Simulation summary

We ran PET-OMat-S (machine-learned potential) on HgGaAlS3Se (P1) and found that its volume is 24.4 Å³/atom.

When Sc₃InAl₂N₆ (No. 8) is calculated with PBEsol (remark: doubtful: it relaxed to a cell whose proportions differ from the given one's by over 8%), the volume is 13.1 Å³/atom.

We ran PBEsol on CuSbSF2 (Cmcm) and found that its volume is 16.7 Å³/atom.

When PtCu (Pm-3m) is calculated with EAM (force field), the volume is 12.5 Å³/atom.

When SrGaN (P4/nmm) is calculated with MACE-MPA-0 (machine-learned potential), the volume is 19.3 Å³/atom.

We ran r2SCAN on Cd₂Nb₂O₇ (No. 12) and found that its volume is 15.5 Å³/atom. When Cd2Nb2O7 (Fd-3m) is measured, the volume is 12.67 Å³/atom (diffraction).

We ran r2SCAN on Ti2RuNi2Al5 (P4/mmm) and found that its volume is 13.9 Å³/atom.

We ran PBEsol on Ti₂WGa₂ (No. 127) and found that its volume is 15.4 Å³/atom.

We ran r2SCAN on Sr₂NiCu (No. 194) and found that its volume is 30.0 Å³/atom.

When KAsF6 (R-3m) is calculated with PBEsol, the volume is 14.7 Å³/atom. In experiments on it, the volume is 14.11 Å³/atom (diffraction).

We ran PET-OMat-S+D3(BJ) (machine-learned potential) on In₂Al₃As₃Sb₂ (No. 119) and found that its volume is 27.5 Å³/atom.

When Ca4H3F5 (Pm) is calculated with SevenNet-l3i5+D3(BJ) (machine-learned potential), the volume is 12.0 Å³/atom.

We ran r2SCAN on Pd₇Al₃ (No. 12) and found that its volume is 14.4 Å³/atom.

We ran PBEsol on ordered RhAl₂.₂₅In₀.₇₅ (No. 1) and found that its volume is 16.8 Å³/atom.

We ran SevenNet-l3i5 (machine-learned potential) on ScNbO4 (I41/a) and found that its volume is 11.4 Å³/atom.

We ran PET-OMat-S (machine-learned potential) on FeCuSb2Te2 (Pmc21) (remark: not the ground state) and found that its volume is 29.6 Å³/atom.

We ran rev-vdW-DF2 on PtSe₂ (No. 166) and found that its volume is 22.8 Å³/atom. In the lab, PtSe2 (P-3m1) shows a volume of 20.18 Å³/atom (diffraction).

When Hf₅TiMo₂N₈ (No. 10) is calculated with r2SCAN, the volume is 11.0 Å³/atom.

We ran WC on Ag₆AsPO₆ (No. 146) and found that its volume is 13.6 Å³/atom.

When CrGeO₄ (No. 109) is calculated with PET-OMat-S (machine-learned potential), the volume is 9.8 Å³/atom.

When Co₂Pt₂NiRh₂ (No. 6) is calculated with SevenNet-l3i5 (machine-learned potential), the volume is 13.4 Å³/atom.

We ran PBEsol on Au₃Ag₇ (No. 12) and found that its volume is 16.7 Å³/atom.

When SrMgAg₂Zn₂ (No. 164) is calculated with PBEsol, the volume is 21.1 Å³/atom.

We ran MACE-MPA-0 (machine-learned potential) on NdPt (No. 63) and found that its volume is 24.5 Å³/atom. In the lab, it shows a volume of 23.51 Å³/atom (diffraction).